DFT results

According to PBE, SnHfSr₂O₆ [Fm3̄m] has a cell length a of 8.254 Å, a ρ of 6.715 g/cm³ and a mean NN distance of 2.233 Å.
At the PBEsol level, ZrSiC₂ [P3m1] (25% unlike-species pairs, P3m1 ordering) shows a ρ of 4.520 g/cm³ and a mean NN distance of 1.980 Å.
At the r²SCAN+rVV10 level, SnPb₂GeF₈ [P4mm] shows a calculated energy gap of 3.85 eV.
According to PET-OMat-S (machine-learned potential), PdBi [P63/mmc] has a softest optical mode frequency at q = 0 (negative if unstable) of 74.76 cm-1.
At the r2SCAN level, AlScYN₃ [P3m1] shows a cell volume per atom of 11.4 Å³ per atom.
According to PBE, raspite (lead(II) tungstate) [P2₁/c] (uniaxial strain ε = +0.5% along [100]) (remark: doubtful) has a conduction-band effective mass of 1.58 mₑ.
According to optB88-vdW, Ga₄ZnCdO₈ [F4̄3m] has a formation energy per atom of -1.92 eV per atom.
At the PBE level, ScInN2 [P4/mmm] shows a c33 of 260.2 GPa and a c44 of 124.6 GPa.
According to revPBE, titanium orthosilicate [F4̄3m] (remark: doubtful) has a hole effective mass (harmonic mean over directions) of 1.682 mₑ.
Measurements on Cu2Se (F-43m) find a volume of 16.60 Å³/atom (diffraction). At the PBEsol+D3(BJ) level, cuprous selenide [Pn3̄m] shows a cell volume per atom of 22.4 Å³ per atom.
According to GFN1-xTB (tight binding), MoZrS₄ [P6̄m2] (remark: doubtful: it relaxed to a cell whose proportions differ from the given one's by over 8%) has a K_0 of 53 GPa.
Experimentally, CuSe (P63/mmc) has a density of 5.99 g/cm³ (298 K). According to PBE, copper monoselenide [P4₂/mmc] has a ρ of 5.481 g/cm³, a mean NN distance of 2.431 Å, a cell length a of 3.698 Å, a c of 6.316 Å and an average of the 4 shortest interatomic distances from the Se site of 2.431 Å.
Experiment gives Fe (Im-3m) a volume of 11.70 Å³/atom (8 K, diffraction). According to LDA, bcc elemental iron has a cell volume per atom of 10.5 Å³ per atom.
According to PBEsol, a sheet of PtS2 has an ionization potential (IP) of 6.36 eV.
According to BLYP, NbRuO₄ [Cmmm] (at a pressure of 15 GPa) has a calculated energy gap of 0.00 eV.
At the PET-OMAD-S (machine-learned potential) level, WTaS₂Se₂ [P3m1] (remark: doubtful: it includes the strain energy of another functional's geometry) shows a formation energy per atom of -0.85 eV per atom.
At the rev-vdW-DF2 level, SnMgO₂ [P4mm] shows a cell volume per atom of 18.0 Å³ per atom.
Measurements on GeO2 (rutile-type, P42/mnm) find a highest zone-centre phonon of 873 cm⁻¹ (300 K, micro-Raman spectroscopy). At the PET-MAD-S 1.6+D3(BJ) (machine-learned potential) level, beta-quartz germanium oxide (remark: without LO-TO splitting) shows a highest phonon wavenumber at q = 0 (without LO–TO splitting) of 1042 cm-1.
At the r2SCAN level, Ni₃Co₃FeMn [R3̄m] (biaxially strained by +0.8% in the (0001) plane) shows an electronic density of states near the Fermi level (within about 0.2 eV) of 0.662 states/eV per atom, a near-E_F spin polarization of -58.43 % and a largest single-site spin moment (m_max) of 3.375 μB.
According to MACE-MPA-0 (machine-learned potential), GaAl₃Sb₂As₂ [Fmm2] (biaxially strained by +0.8% in the (001) plane) has a strain energy of 0.767 meV per atom and an average in-plane normal stress (+ tensile, − compressive) of 0.577 GPa.
At the PBEsol level, Bi₂In₃Ag₃ [Pm] shows a cell volume per atom of 23.8 Å³ per atom.
According to PET-MAD-S 1.6 (machine-learned potential), HfBaSiCl [R3m] (remark: without LO-TO splitting) has a highest phonon wavenumber at q = 0 (without LO–TO splitting) of 301 cm-1.
At the GFN1-xTB (tight binding) level, Al₃GaAs₄ [Amm2] (uniaxial strain ε = +3% along [100]) shows a cell volume per atom of 22.5 Å³ per atom.
According to MACE-MPA-0 (machine-learned potential), NiCrBAs [Pm] (at a pressure of 6 GPa) has a cell volume per atom of 11.0 Å³ per atom.